[PET-OMat-S (machine-learned potential)] rocksalt GaN, -1.5% (110) biaxial strain: volume = 9.5 Å³/atom [experimental value: unstrained GaN (P63mc): volume = 11.52 Å³/atom (diffraction)]